{"compound": "Ru4Rh2CoCuAl8", "space_group": "Cmmm, orthorhombic", "method": "SevenNet-l3i5 (machine-learned potential)", "remark": "without LO-TO splitting", "highest Γ-point phonon frequency [cm-1]": 375}
{"compound": "NaTlSe2", "space_group": "I-4m2", "method": "DFT-LDA", "remark": "without LO-TO splitting", "highest Γ-point phonon frequency [cm-1]": 241}
{"compound": "WSiC2", "space_group": "P3m1", "method": "PET-MAD-S 1.6 (machine-learned potential)", "remark": "without LO-TO splitting", "highest Γ-point phonon frequency [cm-1]": 821}
{"compound": "LiCoSc2", "space_group": "Fm-3m, cubic", "method": "DFT (PBEsol)", "remark": "doubtful: differences from other cells or methods may come from unequal k-meshes, smearings or other settings; without LO-TO splitting", "highest Γ-point phonon frequency [cm-1]": 419}
{"compound": "AlGaP2", "space_group": "P-4m2, tetragonal", "system": "-2.25% [110] uniaxial strain", "method": "rSCAN", "remark": "without LO-TO splitting", "highest Γ-point phonon frequency [cm-1]": 443}
{"compound": "InGaAsBi", "space_group": "P3m1, trigonal", "method": "SevenNet-l3i5 (machine-learned potential)", "remark": "without LO-TO splitting", "highest Γ-point phonon frequency [cm-1]": 189}
{"compound": "HfTiS4", "space_group": "P2/m, monoclinic", "system": "applied [010]–[001] shear of +2.25%", "method": "CHGNet 0.3.0+D3(BJ) (machine-learned potential)", "remark": "without LO-TO splitting", "highest Γ-point phonon frequency [cm-1]": 314}
{"compound": "HgZnTe2", "space_group": "P3m1", "system": "on the lattice of CdZnTe2", "method": "DFT (PBEsol)", "remark": "without LO-TO splitting", "highest Γ-point phonon frequency [cm-1]": 174}
{"compound": "L12 Pd3Au", "space_group": "Pm-3m, cubic", "method": "EAM (force field)", "remark": "without LO-TO splitting", "highest Γ-point phonon frequency [cm-1]": 190}
{"compound": "Ge3Si7", "space_group": "Cm", "method": "GFN1-xTB (tight binding)", "remark": "without LO-TO splitting", "highest Γ-point phonon frequency [cm-1]": 443, "observed": "Ge3Si7 (alloy, Fd-3m): highest zone-centre phonon = 499 cm⁻¹ (film, Raman)"}
{"compound": "HgS", "space_group": "P6_3mc, hexagonal", "method": "CHGNet 0.3.0 (machine-learned potential)", "remark": "without LO-TO splitting", "highest Γ-point phonon frequency [cm-1]": 275, "observed": "HgS (P3121): highest zone-centre phonon = 342 cm⁻¹ (Raman and infrared spectroscopy)"}
{"compound": "NbWCN", "space_group": "Pmm2, orthorhombic", "system": "(010) in-plane biaxial strain of -4.5%", "method": "PET-OMat-S (machine-learned potential)", "remark": "without LO-TO splitting", "highest Γ-point phonon frequency [cm-1]": 725}
{"compound": "CdN2", "space_group": "I4/mmm, tetragonal", "method": "DFT-LDA", "remark": "without LO-TO splitting", "highest Γ-point phonon frequency [cm-1]": 2299}
{"compound": "CGeSi4", "space_group": "Imm2, orthorhombic", "method": "PET-MAD-S 1.6 (machine-learned potential)", "remark": "without LO-TO splitting", "highest Γ-point phonon frequency [cm-1]": 615}
{"compound": "NaCl-type CaSe", "system": "-1.2% [111] uniaxial strain", "method": "DFT (PBEsol)", "remark": "without LO-TO splitting", "highest Γ-point phonon frequency [cm-1]": 184, "observed": "unstrained CaSe (Fm-3m): highest zone-centre phonon = 168 cm⁻¹ (single crystal, infrared reflection)"}
{"compound": "rock-salt HfN", "space_group": "Fm-3m, cubic", "method": "r2SCAN meta-GGA", "remark": "without LO-TO splitting", "highest Γ-point phonon frequency [cm-1]": 497}